At the MACE-MPA-0 (machine-learned potential) level, trigonal CoAuAl$_3$ (space group P3m1) shows a cell volume per atom of 15 Å3/atom.
According to GGA-PBEsol, monoclinic ordered PbSe$_{0.4}$Te$_{0.6}$ (space group C2/m) (-0.5% (001) biaxial strain) has a cell volume per atom of 31 Å3/atom.
According to SevenNet-l3i5 (machine-learned potential), tetragonal Pb$_2$ZrTaO$_6$ (space group P4/mmm) (-0.75% (001) biaxial strain) has a cell volume per atom of 14 Å3/atom.
Experimentally, VO2 (P21/c) has a volume of 9.84 Å³/atom (diffraction). At the CHGNet 0.3.0 (machine-learned potential) level, tetragonal VO$_2$ (space group I4$_1$/amd) shows a cell volume per atom of 11 Å3/atom.
According to PBE+U, Sr4Co6O13 (space group Fmm2) has a cell volume per atom of 17 Å3/atom.
At the GFN1-xTB (tight binding) level, MoSSe (space group P-3m1) (-1.5% biaxial strain in the (0001) plane) (remark: doubtful: it relaxed to a cell whose proportions differ from the given one's by over 8%) shows a cell volume per atom of 19 Å3/atom.
Experiment gives unstrained BiSBr (Pnma) a volume of 26.00 Å³/atom (diffraction). According to PBE+D3(BJ), demicheleite-(Br) (BiSBr) (+1.2% axial strain in the [001] direction) has a cell volume per atom of 27 Å3/atom.
In experiments on unstrained BaTiO3 (P63/mmc), the volume is 13.21 Å³/atom (296 K, diffraction). At the rigid-ion Morse (force field) level, hexagonal BaTiO$_3$ (-1% axial strain in the [1$\bar{1}$00] direction) shows a cell volume per atom of 13 Å3/atom.
According to PET-OMat-S (machine-learned potential), L12 Pd$_3$Fe has a cell volume per atom of 15 Å3/atom.
According to DFT-LDA, trigonal Ga$_2$NP (space group P3m1) has a cell volume per atom of 14 Å3/atom.
At the r²SCAN level, TaNbMo2Al12 (space group Pmmm) (-1.5% biaxial strain in the (001) plane) shows a cell volume per atom of 15 Å3/atom.
At the GGA-PBE level, Pt5Ni3 (space group Cmm2) shows a cell volume per atom of 14 Å3/atom.